First-principles data

Crystal, Symmetry, Case, Theory, Remark, Cell volume per atom [A^3/atom], experiment
LiRhPtBi, "F-43m, #216", pressurized to 3 GPa, DFT-PBEsol, -, 16.0, -
NiPb3P4, "I-42m, #121", pressurized to 4 GPa, DFT-PBE, -, 24.5, -
cubic strontium stannate, -, under uniaxial strain of -2% in the [001] direction, rigid-ion Morse (force field), -, 13.3, unstrained SrSnO3 (Pnma): volume 13.13 Å³/atom (diffraction)
WMoN2, Pmm2, -0.75% uniaxial strain along [010], DFT-r2SCAN, -, 10.2, -
zinc-blende SiGe, "F-43m, #216", -, DFT-PBE, -, 22.0, -
Pb4SeTe3, R-3m, -2.4% biaxial strain in the (0001) plane, CHGNet 0.3.0 (machine-learned potential), -, 33.8, -
alpha-quartz silica, "P3221, #154", -, Vashishta (force field), -, 12.6, volume 12.56 Å³/atom (diffraction)
Pt3Pd, "Cmmm, #65", -, PET-OMAD-S (machine-learned potential), -, 14.8, -
ZrAgTeSe, "R3m, #160", pressurized to 4 GPa, PET-OMAD-S (machine-learned potential), -, 21.7, -
Sr3MnTaO7, "Aea2, #41", -, PBE+U, -, 14.1, -
Ni4GeSi3, Pm, +1.5% uniaxial strain along [100], GFN1-xTB (tight binding), doubtful: it relaxed to a cell whose proportions differ from the given one's by over 8%, 13.9, -
Rb2TaNbO6, "P4/mmm, #123", -, MACE-MPA-0 (machine-learned potential), -, 13.7, -
lithium metathioborate, "R3m, #160", pressurized to 6 GPa, AM05, -, 13.9, -
CaBe2Ge2-type SrPt2As2, -, under uniaxial strain of -0.75% in the [100] direction, DFT-PBE, -, 20.5, -
pyrite-type nickel disulfide, "Pa-3, #205", -, DFT-r2SCAN, -, 14.6, "volume 15.24 Å³/atom (135 K, diffraction)"
SnO2, P3221, -, DFT (LDA), -, 15.4, SnO2 (P42/mnm): volume 11.91 Å³/atom (diffraction)